Computed values

According to PBEsol, corundum-type In₂O₃ (under biaxial strain of -2.4% in the (0001) plane, other dimensions fixed) (remark: without LO-TO splitting) has a highest zone-center phonon of 641 cm-1. Experimentally, unstrained In2O3 (R-3c) has a highest zone-centre phonon of 590.3 cm⁻¹ (powder, room-temperature Raman scattering).
At the PBEsol+D3(BJ) level, ordered MgS₀.₅Se₀.₅ (R3̄m) (-2.4% isotropic strain within the (112̄0) plane) (remark: without LO-TO splitting) shows a highest zone-center phonon of 374 cm-1.
At the PBEsol level, ordered Ge₀.₇₅Si₀.₂₅ (P4̄m2) (+2% uniaxial deformation along [001]) (remark: without LO-TO splitting) shows a highest zone-center phonon of 393 cm-1.
According to r²SCAN, CdCr₂S₄ thiospinel (+0.5% isotropic strain within the (001) plane) (remark: without LO-TO splitting) has a highest zone-center phonon of 385 cm-1. In experiments on unstrained CdCr2S4 (cubic spinel, Fd-3m), the highest zone-centre phonon is 396 cm⁻¹ (single crystal, Raman scattering).
According to r²SCAN, Co₂ZrSi₂ (I4/mmm) (-2.25% uniaxial deformation along [110]) (remark: without LO-TO splitting) has a highest zone-center phonon of 515 cm-1.
According to PBE, Ba₂ZrPbO₆ (P4/mmm) (remark: without LO-TO splitting) has a highest zone-center phonon of 653 cm-1.
According to r²SCAN, cuprite (Cu₂O) (remark: doubtful; without LO-TO splitting) has a highest zone-center phonon of 656 cm-1. As measured, it has a highest zone-centre phonon of 79 meV (Γ4- (Γ15-) mode).
According to rigid-ion Morse (force field), SnGeO4 (Cmmm) (+3% biaxial strain in the (010) plane) (remark: without LO-TO splitting) has a highest zone-center phonon of 873 cm-1.